First-principles data

Q: What does HSE06 hybrid DFT give for the tantalum tungsten sulfide Ta₃WS₆ (R3) (remark: doubtful: it includes the strain energy of another functional's geometry)?
A: The formation energy is -0.82 eV per atom.

Q: What does SevenNet-l3i5 (machine-learned potential) give for GdHgGa intermetallic (P6₃/mmc) (remark: without LO-TO splitting)?
A: The highest zone-center phonon frequency is 168 cm⁻¹.

Q: What does r2SCAN meta-GGA give for the palladium silicide Pd₄Si (P4/nmm)?
A: The volume is 15.2 Å³ per atom.

Task: estimate the PET-OMat-S (machine-learned potential) result for the zirconium molybdenum carbide Zr₂Mo₂C₃ (R3̄m).
Answer: volume 13.1 Å³ per atom

Q: What does HSE06+D3 give for Cl₂OS (P2₁/c)?
A: The mean electron effective mass is 2.99 electron masses.

Task: estimate the BLYP result for rocksalt CTa.
Answer: volume 11.6 Å³ per atom
As measured, CTa (Fm-3m) has a volume of 11.04 Å³/atom (diffraction).

Task: estimate the v2-sregTM result for InNTi₂ MAX phase (ε_[11̄00] = -1.6%, uniaxial).
Answer: density of states within about 0.2 eV of the Fermi level 0.512 states/eV per atom

Q: What does DFT (PBEsol) give for Cd₃Se₅Sn₃Te (C2/m)?
A: The volume is 25.0 Å³ per atom.

Task: estimate the TPSS result for Sr2FeTaO6 (P4/mmm).
Answer: computed band gap 0.00 eV
When Sr2FeTaO6 (alloy, Pnma) is measured, the band gap is 2.08 eV (nanostructure, diffuse reflectance).

Task: estimate the r2SCAN meta-GGA result for the cesium silver cadmium selenide CsAgCdSe₂ (I4̄m2).
Answer: hole mass (harmonic mean over directions) 0.580 m_e and median energy of the optical transitions 5.510 eV

Q: What does DFT (PBEsol) give for Al₂AsGa₄N₃P₂ (R3) (+2.4% isotropic strain within the (0001) plane)?
A: The volume is 16.1 Å³ per atom.

Task: estimate the RPA@r²SCAN result for MgZrCoIn intermetallic (F4̄3m).
Answer: formation energy -0.17 eV per atom

Q: What does DFT-LDA give for CrIrTe (Cmcm) (at 6 GPa)?
A: The reflectance at 589 nm is 55.45 %, the refractive index at 589 nm is 4.941, the extinction coefficient at 589 nm is 3.011, the refractive index at 193 nm is 1.567 and the extinction coefficient at 193 nm is 1.969.

Task: estimate the r2SCAN meta-GGA result for ScPtAuCu (Pmmm) (+1.5% biaxial strain in the (001) plane).
Answer: density of states within about 0.2 eV of the Fermi level 0.605 states/eV per atom, mean Fermi velocity 4.245 10⁵ m/s, energy relative to the unstrained cell 2.414 meV/atom and mean in-plane stress, positive in tension 2.066 GPa

Q: What does HSEsol give for RhPt₈ intermetallic (I4/mmm) ([001] axis strained by +1.5%, remaining dimensions unchanged)?
A: The computed band gap is 0.00 eV.

Q: What does SG4 give for the silver gold gallium selenide AgAuGa₂Se₄ (I4̄) (ε_[100] = +2.25%, uniaxial)?
A: The energy relative to the unstrained cell is 1.267 meV/atom and the uniaxial stress, positive in tension is 0.772 GPa.

Q: What does vdW-DF3-opt1 give for Hf2PtS4Te2 (P3m1)?
A: The density of states within about 0.2 eV of the Fermi level is 0.246 states/eV per atom.

Q: What does mBEEF give for the hafnium nickel gallium nitride Hf₄NiGaN₂ (P6̄m2)?
A: The volume is 14.5 Å³ per atom.

Q: What does r²SCAN+rVV10 give for the magnesium scandium tungsten oxide Mg₂ScWO₆ (R3)?
A: The density of states within about 0.2 eV of the Fermi level is 0.692 states/eV per atom.

Task: estimate the SCAN+rVV10 result for ordered Ga₀.₅Al₀.₅S (P6̄m2).
Answer: volume 21.6 Å³ per atom

Task: estimate the PBEsol+D3(BJ) result for Te (Pm3̄m) (under an applied pressure of 3 GPa).
Answer: density of states within about 0.2 eV of the Fermi level 0.489 states/eV per atom and mean Fermi velocity 17.19 10⁵ m/s

Task: estimate the SevenNet-l3i5 (machine-learned potential) result for GaSb₂Se (R3m).
Answer: lowest optical phonon at the zone centre (negative if imaginary) 25.84 cm⁻¹

Task: estimate the HSE06 hybrid DFT result for Al₅As₅GaSb (Pmm2) (shear strain of +4.5% between the [100] and [010] directions).
Answer: mean distance to the nearest neighbour 2.482 Å, shortest distance from Al to its first shell of neighbours 2.468 Å and longest distance from Al to its first shell of neighbours 2.611 Å

Q: What does r2SCAN meta-GGA give for the zirconium niobium cobalt silicide ZrNbCoSi₂ (I4̄m2)?
A: The bulk modulus is 160 GPa.

Q: What does r2SCAN meta-GGA give for C₂MgSiTi₄ (P6̄m2)?
A: The computed band gap is 0.00 eV.

Task: estimate the DFT-LDA result for Ca2FeN2 (C2/m) (remark: not the ground state).
Answer: net magnetic moment 0.37 μB per atom

Task: estimate the DFT (PBEsol) result for HfPd₂Se₃Te₃ (P3m1) (with the lattice vectors of PtPd₂Te₃Se₃).
Answer: density of states within about 0.2 eV of the Fermi level 0.440 states/eV per atom

Task: estimate the DFT (PBEsol) result for Fr2NaLiSe2 (P-4m2).
Answer: computed band gap 1.81 eV

Q: What does r2SCAN meta-GGA give for Na₃PS₄ (Pmn2₁)?
A: The volume is 25.6 Å³ per atom.
Experiment gives Na3PS4 (P-421c) a volume of 21.44 Å³/atom (300 K, diffraction).

Q: What does DFT (PBEsol) give for the indium yttrium aluminum nitride InYAl₂N₄ (P3m1) (ε_biax = +3% in the (0001) plane, all other strains zero) (remark: doubtful)?
A: The static dielectric constant is 13.1.

Task: estimate the MEAM (force field) result for Ni2Fe3Co2 (Imm2).
Answer: volume 11.4 Å³ per atom

Q: What does DFT (PBEsol) give for P₄Sc₅Se (R3̄m)?
A: The volume is 18.4 Å³ per atom.